Calculated properties

Compound & Symmetry & System & Method & Remark & Result & experiment \\
\hline
monoclinic Sn$_3$SiGe$_2$C$_6$ & Cm & - & PBE & - & crystal density 5.943 g/cm³; average distance from each atom to its closest neighbor 1.994 Å; unit cell dimension a 5.898 Å; lattice constant b 10.22 Å; c lattice constant 5.914 Å; angle between the a and c axes of the conventional cell 109.4 deg & - \\
orthorhombic Mg$_6$SnAs & Amm2 & Ag substituting for Mg (next to 10 Mg and 2 Sn), x_Ag = 16.7% & TPSS & - & density of states within about 0.4 eV of the Fermi energy 0.325 states/eV per atom & - \\
α-GeSe & Pnma & nanosheet, 1-layer & RPBE & - & electron affinity (EA) 3.48 eV & GeSe (Pnma): electron affinity = 4.27 eV (ionisation energy less the band gap) \\
TiVO4 & I-4m2 & - & CHGNet 0.3.0 (machine-learned potential) & - & mean atomic volume 11.6 Å³/atom & - \\
CsAuBr3 perovskite & I4/mmm & - & PBEsol & - & mean atomic volume 32.7 Å³/atom & - \\
trigonal SrMn$_2$P$_2$ & P$\bar{3}$m1 & - & PBEsol & - & ΔE$_f$ -0.66 eV/atom & - \\
trigonal CaZn$_2$As$_2$ & P$\bar{3}$m1 & - & PW91 & - & calculated bandgap 0.52 eV & - \\
rhombohedral HgIn & R$\bar{3}$m & (11$\bar{2}$0)-oriented surface, 11.1-Å-thick slab & PBE+D4 & doubtful: it includes the strain energy of another functional's geometry & specific surface energy 0.52 J/m^2 & - \\
monoclinic ordered Ga$_{0.25}$Al$_{0.75}$N & Cm & Ge substituting for Ga (site 1 of 2), 1 out of 4 & PET-OMat-S (machine-learned potential) & - & substitution energy 1.42 eV & - \\
tetragonal ordered Ta$_{0.5}$Nb$_{0.5}$Al$_3$ & P4/mmm & Zn substituting for Al (next to 8 Al and 4 Ta), x_Zn = 4.17% & PBE & - & density of states within about 0.4 eV of the Fermi energy 0.193 states/eV per atom & - \\
rhombohedral In$_2$Ga$_2$P$_3$As & R3m & neutral In on the Ga site (next to 1 As and 3 P), pure-element reservoirs, 32-atom supercell & PBEsol & - & ΔE$_f$ 0.23 eV & - \\
Ca2TiRuO6 & P4/mmm & - & MACE-MPA-0 (machine-learned potential) & - & ΔE$_f$ -2.54 eV/atom & - \\
hexagonal BP & P6$_3$/mmc & nanosheet, 2 ML & LDA & - & ionization potential (IP) 5.35 eV & - \\
brucite-type H$_2$FeO$_2$ & - & nanosheet, 1-layer & r2SCAN+rVV10 & doubtful: the gap is so narrow that the bands may be crossed or inverted & calculated bandgap 0.02 eV & - \\
MgCdZn2O4 & P3m1 & neutral Mg vacancy, 32-atom cell, from the pure elements & MACE-MPA-0 (machine-learned potential) & - & ΔE$_f$ 7.13 eV & - \\
CaHfO2Te & I4mm & (100) surface, 3.8 Å film & r2SCAN & doubtful: it includes the strain energy of another functional's geometry & specific surface energy 0.68 J/m^2 & - \\